| Compound | Space group | measured | Functional | Atomic volume [Å3/atom] |
|---|---|---|---|---|
| AlB2-type scandium diboride | P6/mmm, no. 191 | volume = 10.08 Å³/atom (diffraction) | PBEsol | 9.9 |
| HgCd2Te3 | I-4m2, no. 119 | - | r²SCAN | 35.4 |